Calculations on Mg2Cd3Se5 (space group I-4m2) with DFT-PBEsol yield an elastic constant C33 of 59.41 GPa, an elastic constant C44 of 21.96 GPa, a Poisson's ratio (Hill average) of 0.362, a longitudinal speed of sound in a polycrystal of 3.843 km/s, a transverse speed of sound in a polycrystal of 1.785 km/s and an elastic Debye temperature of 198.8 K. With HISS, we obtain for Ti4InC2O (space group P-6m2) an elastic constant C33 of 384.7 GPa, an elastic constant C44 of 115.4 GPa, a Poisson's ratio (Hill average) of 0.206, a longitudinal speed of sound in a polycrystal of 7.970 km/s, a transverse speed of sound in a polycrystal of 4.852 km/s and an elastic Debye temperature of 694.7 K. Calculations on CaCoGe (space group P4/nmm) (at 6 GPa) with HISS yield an elastic constant C33 of 138.6 GPa, an elastic constant C44 of 46.13 GPa, a Poisson's ratio (Hill average) of 0.241, a longitudinal speed of sound in a polycrystal of 5.796 km/s, a transverse speed of sound in a polycrystal of 3.384 km/s and an elastic Debye temperature of 432.2 K. With optB88-vdW, we obtain for BiSF (space group P6_3mc) an elastic constant C33 of 60.84 GPa, an elastic constant C44 of 10.31 GPa and a Poisson's ratio (Hill average) of 0.367. Calculations on Na2ThP2 (space group P-3m1) with DFT-r2SCAN yield an elastic constant C33 of 67.10 GPa, an elastic constant C44 of 31.51 GPa, a Poisson's ratio (Hill average) of 0.234, a longitudinal speed of sound in a polycrystal of 4.564 km/s, a transverse speed of sound in a polycrystal of 2.688 km/s and an elastic Debye temperature of 305.1 K. With DFT-r2SCAN, we obtain for Cs3NbO8 (space group I-42m) an elastic constant C33 of 43.98 GPa, an elastic constant C44 of 8.61 GPa, a Poisson's ratio (Hill average) of 0.325, a longitudinal speed of sound in a polycrystal of 3.228 km/s, a transverse speed of sound in a polycrystal of 1.643 km/s and an elastic Debye temperature of 205.1 K. Calculations on Co2VSi2 (space group I4/mmm) with DFT-r2SCAN (remark: doubtful: a missing or small moment may come from starting with too little spin, or none) yield an elastic constant C33 of 382.5 GPa and an elastic constant C44 of 65.33 GPa. Calculations on Mg4IrAuIn2 (space group P-6m2) with DFT-HSE06 yield an elastic constant C33 of 134.4 GPa, an elastic constant C44 of 27.40 GPa, a Poisson's ratio (Hill average) of 0.318, a longitudinal speed of sound in a polycrystal of 4.126 km/s, a transverse speed of sound in a polycrystal of 2.133 km/s and an elastic Debye temperature of 261.7 K. Calculations on Ba4AsTe2Br (space group I4/mmm) with DFT-HSE06 yield an elastic constant C33 of 49.33 GPa, an elastic constant C44 of 11.69 GPa, a Poisson's ratio (Hill average) of 0.255, a longitudinal speed of sound in a polycrystal of 3.230 km/s, a transverse speed of sound in a polycrystal of 1.852 km/s and an elastic Debye temperature of 177.0 K. With DFT-PBEsol, we obtain for K3ClBr2 (space group P-3m1) an elastic constant C33 of 23.64 GPa, an elastic constant C44 of 12.95 GPa, a Poisson's ratio (Hill average) of 0.274, a longitudinal speed of sound in a polycrystal of 3.288 km/s, a transverse speed of sound in a polycrystal of 1.836 km/s and an elastic Debye temperature of 188.8 K. With DFT-r2SCAN, we obtain for Nb2W4C3N3 (space group P3m1) an elastic constant C33 of 819.5 GPa, an elastic constant C44 of 210.3 GPa, a Poisson's ratio (Hill average) of 0.241, a longitudinal speed of sound in a polycrystal of 7.145 km/s, a transverse speed of sound in a polycrystal of 4.172 km/s and an elastic Debye temperature of 627.1 K. Calculations on Hf3Zr2TaN6 (space group P3m1) with DFT-r2SCAN yield an elastic constant C33 of 570.8 GPa, an elastic constant C44 of 131.0 GPa, a Poisson's ratio (Hill average) of 0.248, a longitudinal speed of sound in a polycrystal of 6.578 km/s, a transverse speed of sound in a polycrystal of 3.807 km/s and an elastic Debye temperature of 556.4 K. Calculations on CdSe (space group R3m) with N12 yield an elastic constant C33 of 81.43 GPa, an elastic constant C44 of 12.55 GPa, a Poisson's ratio (Hill average) of 0.352, a longitudinal speed of sound in a polycrystal of 3.534 km/s, a transverse speed of sound in a polycrystal of 1.690 km/s and an elastic Debye temperature of 185.3 K. When CdSe (P63mc) is measured, the Poisson's ratio is 0.38 (polycrystal, 295 K, from pulse-echo speeds of sound), the longitudinal speed of sound is 3.57 km/s (single crystal, low temperature, resonant Brillouin scattering), the transverse speed of sound is 1.54 km/s (300 K) and the Debye temperature is 180 K. With DFT-HSE06, we obtain for Sr5Ag (space group P4/mmm) an elastic constant C33 of 17.21 GPa, an elastic constant C44 of 6.71 GPa, a Poisson's ratio (Hill average) of 0.331, a longitudinal speed of sound in a polycrystal of 2.544 km/s, a transverse speed of sound in a polycrystal of 1.279 km/s and an elastic Debye temperature of 117.7 K. With DFT-HSE06, we obtain for Ta4VMn5 (space group P4/mmm) an elastic constant C33 of 532.9 GPa, an elastic constant C44 of 123.4 GPa, a Poisson's ratio (Hill average) of 0.250, a longitudinal speed of sound in a polycrystal of 5.995 km/s, a transverse speed of sound in a polycrystal of 3.461 km/s and an elastic Debye temperature of 478.9 K. Calculations on Y3Se4 (space group R-3m) with rVV10 yield an elastic constant C33 of 52.18 GPa, an elastic constant C44 of 11.29 GPa and a Poisson's ratio (Hill average) of 0.293. With DFT-HSE06, we obtain for Zr3NbCN3 (space group P4/mmm) an elastic constant C33 of 621.5 GPa, an elastic constant C44 of 136.2 GPa, a Poisson's ratio (Hill average) of 0.245, a longitudinal speed of sound in a polycrystal of 8.311 km/s, a transverse speed of sound in a polycrystal of 4.829 km/s and an elastic Debye temperature of 702.5 K. With DFT-r2SCAN, we obtain for W5SiN6 (space group P3m1) an elastic constant C33 of 603.4 GPa, an elastic constant C44 of 71.69 GPa, a Poisson's ratio (Hill average) of 0.381, a longitudinal speed of sound in a polycrystal of 5.736 km/s, a transverse speed of sound in a polycrystal of 2.515 km/s and an elastic Debye temperature of 377.4 K. With DFT-PBEsol, we obtain for Hf4RuAg3 (space group P4/mmm) an elastic constant C33 of 151.1 GPa, an elastic constant C44 of 60.21 GPa, a Poisson's ratio (Hill average) of 0.403, a longitudinal speed of sound in a polycrystal of 3.768 km/s, a transverse speed of sound in a polycrystal of 1.522 km/s and an elastic Debye temperature of 194.6 K. With DFT-r2SCAN, we obtain for Ti5Zn2Al (space group I4/mmm) an elastic constant C33 of 156.9 GPa, an elastic constant C44 of 101.2 GPa, a Poisson's ratio (Hill average) of 0.284, a longitudinal speed of sound in a polycrystal of 6.164 km/s, a transverse speed of sound in a polycrystal of 3.383 km/s and an elastic Debye temperature of 446.6 K. Calculations on Cs2KZrOF5 (space group I4mm) with DFT-HSE06 yield an elastic constant C33 of 58.79 GPa, an elastic constant C44 of 14.53 GPa, a Poisson's ratio (Hill average) of 0.279, a longitudinal speed of sound in a polycrystal of 3.641 km/s, a transverse speed of sound in a polycrystal of 2.015 km/s and an elastic Debye temperature of 243.9 K. With DFT-PBEsol, we obtain for MgMnSe2 (space group P-4m2) an elastic constant C33 of 61.18 GPa, an elastic constant C44 of 19.30 GPa, a largest spin moment on one atom of 4.278 μB, a magnetocrystalline anisotropy (positive for an easy axis) of 0.026 meV/atom, a magnetocrystalline anisotropy per volume (positive for an easy axis) of 0.162 MJ/m³ and an orbital moment of the most magnetic element of 0.012 μB. With DFT-PBEsol, we obtain for Ga2Al4AsSb5 (space group P3m1) an elastic constant C33 of 108.5 GPa, an elastic constant C44 of 27.45 GPa, a Poisson's ratio (Hill average) of 0.265, a Vickers hardness (empirical estimate) of 4.673 GPa, a longitudinal speed of sound in a polycrystal of 4.586 km/s and a transverse speed of sound in a polycrystal of 2.592 km/s. With HISS, we obtain for CaPb2S3 (space group P-3m1) (on the lattice of CaSn2S3) an elastic constant C33 of 110.2 GPa, an elastic constant C44 of 57.05 GPa, a Poisson's ratio (Hill average) of 0.274, a longitudinal speed of sound in a polycrystal of 4.466 km/s, a transverse speed of sound in a polycrystal of 2.491 km/s and an elastic Debye temperature of 284.9 K.